First-principles data

Y₃Cu₃AlIn₂ (Ama2) by BEEF-vdW (remark: doubtful: it includes the strain energy of another functional's geometry) -> formation energy from the elements -0.42 eV/atom
FeCo2Ru5 (Cmmm), on the lattice of FeCo2Ni5 by PBEsol -> avg. NN distance rNN 2.424 Å, mean distance between the ruthenium site and the 12 closest atoms 2.462 Å
MgZrRuRh (P4̄3m) by r2SCAN -> formation energy from the elements -0.60 eV/atom
CuCdGaS3 (Cm), P1 order with 57% unlike pairs by r2SCAN -> CBM effective mass 0.14 m_e
Pd, -1.5% biaxial strain in the (111) plane by AM05 -> mean atomic volume 14.2 A^3/atom [measured: unstrained Pd (Fm-3m): volume 14.75 Å³/atom (diffraction)]
GaAl₆NAs₆ (Cm), +2.4% uniaxial strain along [100] by GLLB-SC -> theoretical electronic band gap 1.04 eV
TlMgSbBr₆ (P312), at 2 GPa by WC -> theoretical electronic band gap 2.47 eV
Ca₂MgPt₄Ge₃ (P4̄m2), -3% biaxial strain in the (110) plane, other dimensions held by PBEsol -> D(E) averaged from about 0.2 eV below to about 0.2 eV above EF 0.544 states/eV per atom, strain energy 27.95 meV/atom, average of the two in-plane principal stresses (tension taken as positive) -8.819 GPa
ZnAg₃ (Pm3̄m) by PBEsol -> K0 116 GPa
BAl3Sb2As2 (Cmm2) by HSE12s -> theoretical minimum direct energy gap 0.765 eV
Li₂MgBr₄ (Cmmm) by PBEsol+D3(BJ) -> theoretical minimum direct energy gap 4.493 eV
Zr₄TiMg₅ (P4/mmm), +1% biaxial strain in the (001) plane by PBEsol -> D(E) averaged from about 0.2 eV below to about 0.2 eV above EF 0.690 states/eV per atom, strain energy 0.509 meV/atom, average of the two in-plane principal stresses (tension taken as positive) 0.381 GPa
TaNb₃S₈ (Imm2), at 3 GPa by SCAN+rVV10 -> mean atomic volume 18.2 A^3/atom
K₂Ag₂TiS₄ (P1) by OFR2 (remark: doubtful: it includes the strain energy of another functional's geometry) -> energy relative to the C222 ordering with 100% unlike pairs 103.8 meV/atom
In₃GaTe₂Se₂ (R3m), +2.4% biaxial strain in the (0001) plane, other dimensions held by HSE06+D3 -> theoretical minimum direct energy gap 0.443 eV, strain energy 9.352 meV/atom, average of the two in-plane principal stresses (tension taken as positive) 1.811 GPa
PdNiSb₄ (P4/mmm) by PBEsol -> D(E) averaged from about 0.2 eV below to about 0.2 eV above EF 0.315 states/eV per atom
MnFe3 (Pmma), +4.5% uniaxial strain along [100] by PBEsol -> first-shell Mn bond distance (max.) 2.845 Å, mean transverse strain ε_trans -1.130 %
Cd₆Si₂NF (Fm3̄m) by PBEsol -> formation energy from the elements 0.30 eV/atom
UAgCu₄ (F4̄3m) by PBEsol+SOC (remark: not the ground state) -> magnetization M 0.18 Bohr magnetons per atom
MoNbS₄ (Amm2) by GFN1-xTB (tight binding) (remark: doubtful: it relaxed to a cell whose proportions differ from the given one's by over 8%) -> D(E) averaged from about 0.4 eV below to about 0.4 eV above EF 0.471 states/eV per atom
Y₃RhAgPdGa₃ (P6̄), -1.5% uniaxial strain along [11-20] by r²SCAN+D3(BJ) -> mean atomic volume 19.4 A^3/atom
Sn₅STe₄ (R3̄m) by MACE-MPA-0 (machine-learned potential) (remark: without LO-TO splitting) -> ω_max(Γ) 178 1/cm
Mg2CuAlS4 (I-42m) by DD-r²SCANH -> theoretical electronic band gap 4.05 eV
CaSiOSe₂ (P2₁2₁2₁) by SevenNet-0 (machine-learned potential) (remark: without LO-TO splitting) -> ω_max(Γ) 866 1/cm